KNaZn$_{3}$O$_{4}$ in Cm, monoclinic was studied in r2SCAN (remark: doubtful), where its m$_{h}$* (harmonic average over directions) equals 1.271 m_e.
tetragonal silicon disulfide in I$\bar{4}$2d, tetragonal was studied in PET-OMAD-S (machine-learned potential), where its mean atomic volume equals 21.8 Å³/atom. As measured, it has a volume of 21.34 Å³/atom (diffraction).